Calculated properties

Compound; Space group; System; Method; Remark; Result; measured
Cd₃SnSe₄; #221; -; PET-OMAD-S (machine-learned potential); -; "transverse speed of sound in a polycrystal 1.988 km/s; elastic Debye temperature 232.2 K"; -
InGa₃Sb₃As; #25; +1.5% uniaxial strain along [100], other dimensions held; PBEsol; -; calculated band gap 0.00 eV; -
Cs₂Rb₄OTe₂; #12; -; r2SCAN+D3(BJ)-ATM; -; static permittivity 9.1; -
TiPd2In; Fm-3m; -; PET-OMAD-S (machine-learned potential); -; bulk modulus 151 GPa; -
Rb₂AuI; #225; -; HSE06; -; "density 4.994 g/cm³; mean distance to the nearest neighbour 3.766 Å; lattice constant a 8.698 Å; mean distance from the Rb site to its 8 nearest neighbours 3.766 Å"; -
Ti4Co2Al3Ga3; I4/mmm; -; PBEsol+DMFT; -; "largest lasting moment of a d shell in the paramagnet 0.284 μB; largest instantaneous moment of a d shell 1.653 μB; mass enhancement of the quasiparticles 1.436"; -
LaAgPt2Zn2; Cccm; -; LDA; -; density of states within about 0.4 eV of the Fermi level 0.449 states/eV per atom; -
ZrRu₄Si₃; #123; on the lattice of ZrRu4Al3; PBEsol; -; calculated band gap 0.00 eV; -
Pt₆MgAl; #225; -; PBEsol; -; lowest optical phonon at the zone centre (negative if imaginary) 53.59 cm⁻¹; -
Zr₃N₂; #166; -; HISS; -; lowest optical phonon at the zone centre (negative if imaginary) 120.1 cm⁻¹; -
Ag2Al2S2TeSe; P1; -; PBEsol; doubtful; "mean electronic relative permittivity 7.272; long-wavelength refractive index (mean over directions) 2.697"; -
zinc pyroarsenate (Zn₂As₂O₇); #12; -; PBEsol; -; lowest optical phonon at the zone centre (negative if imaginary) -94.19 cm⁻¹; -
TaMo₂S₅Se; #156; -; r2SCAN+D3(BJ); -; density of states within about 0.2 eV of the Fermi level 0.266 states/eV per atom; -
corundum-type divanadium trioxide; -; +0.8% uniaxial strain along [0001]; SevenNet-0 (machine-learned potential); -; volume 10.8 Å³ per atom; unstrained V2O3 (R-3c): volume = 9.88 Å³/atom (diffraction)
InGa₂AlSb₄; #160; -; LDA; -; energy of formation -0.14 eV per atom; -
pilsenite (Bi₄Te₃); #166; -; PET-OMAD-S (machine-learned potential); -; volume 33.6 Å³ per atom; volume = 34.22 Å³/atom (diffraction)
ScIn2YN4; C2/m; -; r2SCAN; -; mean distance from the Y site to its 6 nearest neighbours 2.367 Å; -
CaTlSeCl; #160; on the lattice of CaTlSeBr; LDA; -; lowest optical phonon at the zone centre (negative if imaginary) 59.24 cm⁻¹; -
trirutile zinc tantalate; -; -; OFR2; -; calculated smallest direct gap 2.937 eV; ZnTa2O6 (Pbcn): band gap = 4.36 eV
Na2BrI; R-3m; -; optB88-vdW; -; volume 30.1 Å³ per atom; -
hcp Ca; P63/mmc; -; PET-OMAD-S (machine-learned potential); -; bulk modulus 18 GPa; Ca (Fm-3m): bulk modulus = 17.4 GPa (isothermal, piston-cylinder compression)
RuCoNiAl₃; #99; +1% biaxial strain in the (110) plane; PBEsol; -; lowest optical phonon at the zone centre (negative if imaginary) 132.6 cm⁻¹; -
PdSi₂P₃; #44; -; PBEsol; -; lowest optical phonon at the zone centre (negative if imaginary) 108.6 cm⁻¹; -
La₂YCd; #123; -; HSE06; -; bulk modulus 36 GPa; -
ZrRu₄Al₃; #123; -; r2SCAN+rVV10; -; calculated band gap 0.00 eV; -
ZrNbVN₃; #8; -; PBEsol; -; "longitudinal speed of sound in a polycrystal 8.429 km/s; transverse speed of sound in a polycrystal 4.838 km/s; elastic Debye temperature 732.6 K"; -
In2CuGa3O6; C2/m; -1.5% biaxial strain in the (001) plane; MACE-MPA-0 (machine-learned potential); -; "energy relative to the unstrained cell 5.446 meV/atom; mean in-plane stress, positive in tension -4.718 GPa"; -
KNa₂TlCl₄; #10; -; PBEsol+D3; -; energy of formation -1.90 eV per atom; -
Al2BAs3; I-4m2; -; r2SCANh; -; calculated smallest direct gap 1.675 eV; -
RbK3I4Br2Cl2; P1; -; PBEsol; -; mean distance from K to its 5 nearest neighbours 3.235 Å; -
fluorite-type barium dibromide; #225; -; HSE06+BSE; -; refractive index at 589 nm with excitons 1.998; BaBr2 (Pnma): refractive index = 1.75 (single value)
Ca₅S₄Se; #12; -; PBEsol; -; volume 22.9 Å³ per atom; -